DFT results

| Formula | Space group | System | Method | Remark | Result | experiment |
|---|---|---|---|---|---|---|
| SnTaSTe3 | P3m1 | - | r2SCAN meta-GGA | doubtful: it includes the strain energy of another functional's geometry | formation enthalpy -0.32 eV/atom | - |
| ZrNb2WC4 | C2/m | - | r2SCAN meta-GGA | - | average DOS within approximately ±0.2 eV of the Fermi level 0.380 states/eV per atom | - |
| HfZr2STe5 | Cm | +1% biaxial strain in the (001) plane, other dimensions held | r2SCAN+D3(BJ) | - | mean NN distance 2.773 Å; smallest first-neighbour distance of tellurium 2.871 Å; maximum first-shell bond length around tellurium 2.931 Å | - |
| C12H4Cl4S4 | P21/c | at 4 GPa | DD-RSH-CAM | - | calculated band-gap energy 4.05 eV | - |
| Pd6BiTe2 | I4mm | - | HSE12 | - | calculated band-gap energy 0.00 eV | - |
| Cs2PbHgCl6 | P4/mmm | P4/mmm order with 33% unlike pairs | r2SCAN meta-GGA | - | total energy with respect to the Fm-3m-ordered phase 7.493 meV per atom | - |
| KCN | Cc | - | DD-PBE0 | - | calculated lowest direct band-gap energy E_dir 10.24 eV; median ħω of optical transitions 15.10 eV | - |
| 15R-ZnS | R3m | +1.5% biaxial strain in the (0001) plane | PET-MAD-S 1.6 (machine-learned potential) | - | V/N 20.0 A^3/atom | unstrained ZnS (15-layer polytype, R3m): volume = 19.85 Å³/atom (diffraction) |
| HfSn2PtS8 | P3m1 | +3.6% biaxial strain in the (0001) plane | DFT-LDA | - | V/N 21.4 A^3/atom | - |
| ScHfTaO6 | P-31c | - | ωB97X | - | calculated band-gap energy 10.30 eV | - |
| rutile VO2 | P42/mnm | -2.25% uniaxial strain along [110] | DFT (PBEsol) | - | average DOS within approximately ±0.2 eV of the Fermi level 0.500 states/eV per atom; spin polarization near the Fermi level 87.88 %; highest spin moment of any atom 0.879 μB; strain energy Es 7.487 meV per atom; uniaxial tensile stress (negative in compression) -11.31 GPa | - |
| LaIrH6 | R-3m | - | r2SCANh | - | calculated band-gap energy 3.64 eV | - |